First-principles data

We ran DFT-r2SCAN on SrPt2Al9 (I41/amd) and found that its Bader volume averaged over Sr sites is 18.5 Å^3, its Bader volume averaged over Pt sites is 35.0 Å^3 and its Bader volume averaged over Al sites is 13.2 Å^3.
We ran r²SCAN+rVV10 on SrSn3S4 (Pm) and found that its splitting of the top two valence bands is 0.49 eV.
We ran r²SCAN+rVV10 on gallium sesquisulfide (Cmc21) and found that its electron effective mass m* is 0.56 m_0.
When C8H6CrO3 (P21/c) is calculated with r²SCAN+rVV10, the ΔE_hull is 389 meV/atom, the cohesive energy is 5.17 eV atom⁻¹ and the crystallographic density Dx is 1.78 g/cm^3.
We ran r²SCAN+rVV10 on RbMgPuTe3 (P21/m) and found that its calculated smallest direct band-gap energy Eg,dir is 0.54 eV and its calculated E_gap with SO coupling is 0.49 eV.
When niobium-germanium (I-4) is calculated with DFT-r2SCAN, the plasma frequency ωp is 1.50 eV, the √⟨v_F²⟩ is 1.65 ×10⁵ m/s, the ρ0 × λ is 39.5 ×10⁻¹⁶ Ω m², the lowest free-carrier plasma energy is 1.21 eV, the Drude plasma energy (maximum over directions) is 1.63 eV and the ρλ along the most favorable axis is 34.9 ×10⁻¹⁶ Ω m². Experiment gives Nb3Ge (Pm-3n) a plasma energy of 4 eV (film, far-infrared transmission).
When CoZnGe (P42/mmc) is calculated with DFT-r2SCAN, the modulus of the zinc nuclear quadrupole coupling e²Qq/h is 29.5 MHz, the highest nuclear quadrupole resonance frequency of zinc is 8.16 MHz, the principal EFG component Vzz at the Ge site is 18.0 ×10²¹ V/m², the EFG asymmetry parameter η at the Ge site is 0.49, the modulus of the germanium nuclear quadrupole coupling e²Qq/h is 85.5 MHz and the highest nuclear quadrupole resonance frequency of germanium is 14.0 MHz.
When GdHIF (R-3m) is calculated with r²SCAN+rVV10, the splitting between the top valence band and the next same-spin band is 0.00 eV.
We ran r²SCAN+U on CoPa4O10 (I4/m) and found that its nearest-neighbour Pa–O distance is 2.29 Å and its nearest-neighbour Co–O distance is 2.34 Å.
When ScHfRuZn (P4mm) is calculated with DFT-r2SCAN, the average partial charge on scandium by Bader partitioning is 1.51 e, the average partial charge on hafnium by Bader partitioning is 1.45 e, the average partial charge on ruthenium by Bader partitioning is -1.82 e and the average partial charge on zinc by Bader partitioning is -1.14 e.
We ran DFT-r2SCAN on Lu4Zn5Ge6 (Cmc21) and found that its volume-normalised absorption cross-section of a small spherical particle in water over 400–700 nm is 8.8 μm²/μm³ and its volume-normalised absorption cross-section of a small spherical particle in water over 700–1350 nm is 3.6 μm²/μm³.
When La2C2O (C2/c) is calculated with DFT-r2SCAN, the free-carrier plasma energy without interband screening is 1.93 eV, the lowest principal unscreened plasma frequency is 0.60 eV, the position of the lowest plasmon resonance is 2.55 eV, the photon-energy span of the clear window above the plasmon is 0.00 eV, the solar absorptance of an opaque sample is 59 % and the visible transmittance T_vis at a film thickness of 10 nm is 59 %.